First-principles data

| Crystal | Space group | System | Method | Remark | Result | lab value |
|---|---|---|---|---|---|---|
| AgZn₃SbO₆ | R3̄c, #167 | - | DFT-r2SCAN | doubtful: it includes the strain energy of another functional's geometry | formation energy -1.26 eV/atom | - |
| KScHf₂O₆ | Amm2, #38 | - | SevenNet-0 (machine-learned potential) | - | lowest optical phonon at the zone centre (negative if imaginary) -44.21 cm⁻¹ | - |
| Ta₃Nb₃V₂N₈ | P3m1, #156 | - | DFT-PBEsol | - | formation energy -1.33 eV/atom | - |
| Ni₄Nb₄Ge₇ | I4/mmm, #139 | - | DFT-PBE | - | largest spin moment on one atom 0.000 μB | - |
| SiGe | P3m1 | - | Tersoff (force field) | without LO-TO splitting | highest zone-center phonon 503 cm-1 | Si0.5Ge0.5 (diamond-type random alloy, Fd-3m): highest zone-centre phonon = 490 cm⁻¹ (film, 300 K, Raman scattering) |
| GaB5N4Sb2 | Amm2 | - | DFT (LDA) | doubtful: it includes the strain energy of another functional's geometry | formation energy -0.03 eV/atom | - |
| TaNb₃V₂C₆ | C2/m, #12 | +1.6% uniaxial deformation along [010], cell otherwise fixed | DFT-PBEsol | - | computed band gap 0.00 eV | - |
| Cr3Si-type Mo₃Al | - | (001) in-plane biaxial strain of -1.2% | DFT-PBE | - | density of states within about 0.2 eV of the Fermi level 0.424 states/eV per atom | - |